Computed values

| Formula | Space group | Case | Functional | Remark | Result | experiment |
|---|---|---|---|---|---|---|
| wurtzite AlAs | - | in the GaAs lattice | GGA-PBEsol | doubtful | Poisson's ratio (Hill) 0.285 | unstrained AlAs (F-43m): Poisson's ratio 0.27 |
| SnPt2Se6 | - | 2D sheet | GGA-PBEsol | - | conduction band minimum below the vacuum level 4.43 eV | - |
| Sn3ZnO4 | Pmm2 | - | PBE+D3 | - | volume 17.9 A^3/atom | - |
| PbZn4Se5 | I4/mmm | at 4.5 GPa | MACE-MPA-0 (machine-learned potential) | - | volume 20.4 A^3/atom | - |
| Au6AsPO8 | P23 | - | r²SCAN | doubtful | DOS within ~0.4 eV of EF 0.234 states/eV per atom | - |
| SnSc2Se4 | - | 2D sheet | HSE | doubtful | conduction band minimum below the vacuum level 4.69 eV | - |
| CuTe | Fm-3m, #225 | - | r2SCAN+D3(BJ) | - | formation enthalpy 0.01 eV/atom | CuTe (Pmmn): formation enthalpy -6 kcal/mol, or -0.13 eV/atom (298 K) |
| Co2NiCu | R3m, #160 | - | AM05 | - | magnetic moment 0.90 μB/atom | - |
| Sm2YCdZn4 | R-3m | -2% uniaxial strain along [0001] | DFT-LDA | - | magnetic moment 1.50 μB/atom | - |
| cotunnite-type CaH2 | Pnma | -2.4% biaxial strain in the (010) plane, other dimensions held | GGA-PBE | doubtful: the result may have an error that comes from the set-up or the analysis | CBM effective mass 0.72 m₀ | - |
| V6GaAl5 | C2/m, #12 | - | PET-OMAD-S (machine-learned potential) | doubtful: it relaxed to a cell whose proportions differ from the given one's by over 8% | bulk modulus K 150 GPa | - |
| Ta2VO6 | P4_2/mnm, #136 | alternating spin-up and spin-down (001) planes | LDA (VWN) | - | maximum site-projected spin moment 1.865 Bohr magnetons | - |
| Cs2Cd2Br3Cl3 | R-3m, #166 | - | GGA-PBEsol | - | formation enthalpy -1.44 eV/atom | - |
| EuDyCuS3 | Pnma | - | PBE+U | 4f levels left out | calculated gap between occupied and unoccupied bands at the sampled k-points (may overestimate the band gap, reported as 0 below 0.1 eV) 1.02 eV | - |
| Ag2TaNbO6 | R3, #146 | - | GGA-PBEsol | - | CBM effective mass 0.61 m₀ | - |
| CrFe2Ni | P4mm, #99 | - | DFT-LDA | - | magnetic moment 0.65 μB/atom | - |
| MnGeO3 ilmenite | - | +2.4% biaxial strain in (0001), no Poisson relaxation | GGA-PBEsol | - | magnetic moment 0.00 μB/atom | - |
| orthorhombic SiSe2 | - | +1.5% biaxial strain in (001), no Poisson relaxation | r2SCAN+D3(BJ) | - | average nearest-neighbor distance 2.281 angstrom; shortest Si nearest-neighbour distance 2.281 angstrom; longest Si–X distance (X = first-shell neighbor) 2.281 angstrom | - |
| B2 WMo | Pm-3m | -4.5% uniaxial strain along [111] | DFT-LDA | - | volume 14.9 A^3/atom | - |
| cotunnite-type SrH2 | Pnma, #62 | - | vdW-DF-C09 | - | bulk modulus K 39 GPa | SrH2 (P63/mmc): bulk modulus 42.4 GPa (extrapolated to zero pressure from above about 7 GPa, at room temperature, by x-ray diffraction under compression, on a powder) |
| W | - | - | GGA-PBE | - | DOS within ~0.2 eV of EF 0.448 states/eV per atom; ⟨vF⟩ 8.134 10⁵ m/s; Voigt–Reuss–Hill shear modulus 152.4 GPa; aggregate Young's modulus Y (VRH) 392.3 GPa; elastic modulus C11 521.6 GPa; elastic modulus C12 200.3 GPa | shear modulus 150 GPa, Young's modulus 411 GPa (bcc), C11 501 GPa (cubic, single crystal, 293 K), C12 198 GPa (cubic, single crystal, 293 K) |
| RbK2Fe3F9 | P6_3/mmc, #194 | - | PBE+U | - | magnetic moment 0.53 μB/atom | - |
| B2 ScAl | Pm-3m, #221 | (001) plane strained biaxially by -0.5% | GGA-PBEsol | without LO-TO splitting | highest-frequency Γ mode without LO–TO splitting 292 cm-1 | - |
| Si2GeO6 | C222, #21 | (100) plane strained biaxially by +1% | HSE06@PBE | - | calculated band gap Eg 6.45 eV | - |